Ta4InC2As (P-6m2), neutral point defect Va(As), simulation box of 32 atoms
functional: GGA-PBEsol
electronic density of states near the Fermi level (within about 0.4 eV): 0.395 states/eV per atom

PbAl2TiO6 (C2/c)
functional: GGA-PBEsol
m_h* (harmonic average over directions): 1.439 mₑ

SrO3 (Aea2), (010)-oriented surface, film 12.9 angstroms in thickness
functional: EV93
ionisation energy: 3.83 eV

Ni3In (Pm-3m), Sb substituting for In, 1 in 8
functional: MACE-MPA-0 (machine-learned potential)
substitution energy: -0.70 eV

Ca2MgPt4Al3 (P-4m2), point defect In(Mg), 1 of 4 replaced
functional: r²SCAN
substitution energy: 0.40 eV

PtCoNiCuRu4 (I4mm)
functional: r²SCAN
remark: doubtful
cell volume per atom: 12.9 Å³ per atom

L12 CrPt3 (Pm-3m)
functional: HSE
electronic density of states near the Fermi level (within about 0.2 eV): 0.833 states/eV per atom
spin polarization near the Fermi level: 55.76 %
maximum site-projected spin moment: 3.401 μ_B
measured: ordered moment = 2.88 μB (for Cr, polarized neutron diffraction)

CaV2O6 (calcium metavanadate) (C2/m), point defect Bi(V), 1 of 6 replaced
functional: r²SCAN
lattice constant a: 10.17 Å
b lattice parameter: 3.706 Å
c-axis lattice parameter: 7.160 Å
mean dopant-site bond length (CN = 5): 2.052 Å
ΔV_atom/V_atom: 2.212 %

LaRu2B2, (010)-cut slab, thickness ≈ 9 Å
functional: BEEF-vdW
electronic density of states near the Fermi level (within about 0.2 eV): 0.595 states/eV per atom

TiTa5 (P21/m), (100)-oriented surface, film 10.7 angstroms in thickness
functional: r2SCAN+D3(BJ)
E_vac − E_F: 3.90 eV

Cu2HgSiS4 (Pmn21), Te substituting for Hg, 1 in 4
functional: SevenNet-0 (machine-learned potential)
substitution energy: 1.12 eV

Sc2GeSb2Te7 (P-3m1), Se substituting for Te (next to 3 Sc), 1 in 21
functional: rVV10
substitution energy: -0.68 eV

Sc4As3S (Cmmm), neutral point defect Va(S), simulation box of 32 atoms
functional: OFR2
electronic density of states near the Fermi level (within about 0.4 eV): 0.296 states/eV per atom

Sc6ZnAl5 (Cmmm), (010)-oriented surface, film 21.2 angstroms in thickness
functional: LDA
E_vac − E_F: 4.01 eV

CaWO4 (calcium tungstate) (P2/c)
functional: HSE
calculated largest eigenvalue gap in the neighborhood of the Fermi level: 5.085 eV
calculated energy of the lowest unoccupied state relative to the highest occupied state: 5.085 eV

Hf2VC3 (I4/mmm)
functional: r²SCAN
lattice constant a: 3.196 Å
c-axis lattice parameter: 13.38 Å

Ca2AgCu3P4 (P-4m2), Sb substituting for P (site 3 of 3), 25% Sb
functional: r²SCAN
lattice constant a: 4.198 Å
c-axis lattice parameter: 10.26 Å
mean dopant-site bond length (CN = 5): 2.726 Å
ΔV_atom/V_atom: 8.791 %

Rh7Ga (Fm-3m), Si substituting for Ga, 1 in 4
functional: r²SCAN
substitution energy: -0.22 eV

La6Co2N (C2/m), (110)-oriented surface, film 3.7 angstroms in thickness
functional: PET-OMAD-S (machine-learned potential)
E_surf: 0.76 J/m^2

In3Ga5Se6S2 (Pm), neutral point defect Va(Se) (site 5 of 6), 32-atom cell, chemical potentials of the pure elements
functional: LDA
remark: doubtful: it includes the strain energy of another functional's geometry
defect formation energy: 2.13 eV

Mo2BC (molybdenum borocarbide) (Cmcm), (100)-oriented surface, film 7.7 angstroms in thickness
functional: BEEF-vdW
E_vac − E_F: 4.60 eV

RbHgBr3 (C2/m)
functional: LDA
calculated band gap E_g: 2.33 eV

W2Co3Ni3 (R32), (10-10)-oriented surface, film 3.9 angstroms in thickness
functional: EAM (force field)
E_surf: 1.68 J/m^2

In3Al2P3Sb2 (Cm), point defect Si(P) (site 3 of 3), 1 of 9 replaced
functional: r2SCAN-L
remark: doubtful: it includes the strain energy of another functional's geometry
substitution energy: 1.69 eV